Computed values

With GGA-PBE, we obtain for a (111)-oriented surface of cubic diamond (C) (d_slab = 18.6 Å, hydrogen termination) an E_vac − E_VBM of 3.44 eV. Calculations on a (11-20)-oriented surface of CuPt-ordered GaP₀.₅As₀.₅ (11.8 Å thick film) with PBEsol+D3(BJ) yield an E_vac − E_VBM of 5.07 eV. With HSE06@PBE, we obtain for a 2D form of YBi₂SbS₆ in Cm, No. 8 (1L) (remark: doubtful) an E_vac − E_VBM of 6.26 eV. Calculations on the (010) surface of InGa3P4 in Cm (5.9 Å film) with PBE0@PBE yield an E_vac − E_VBM of 6.09 eV. Experiment gives GaS (P63/mmc) an ionisation energy of 6.5 eV (ultraviolet photoemission in ultrahigh vacuum). Calculations on a 2D form of beta-GaS in P6₃/mmc, No. 194 (4-layer-thick film) with LDA yield an E_vac − E_VBM of 5.90 eV. Calculations on a (110)-oriented surface of zinc-blende Si₀.₅Ge₀.₅ in F-43m, No. 216 (d_slab = 11.9 Å, hydrogen termination) with GGA-PBE yield an E_vac − E_VBM of 4.52 eV. Calculations on a 2D form of WMoS₂Se₂ in Pm, No. 6 (1L) with rev-vdW-DF2 yield an E_vac − E_VBM of 5.67 eV. Calculations on a sheet of BiSbI6 in R3 (3 layers) with PBE+D3(BJ) yield an E_vac − E_VBM of 6.11 eV.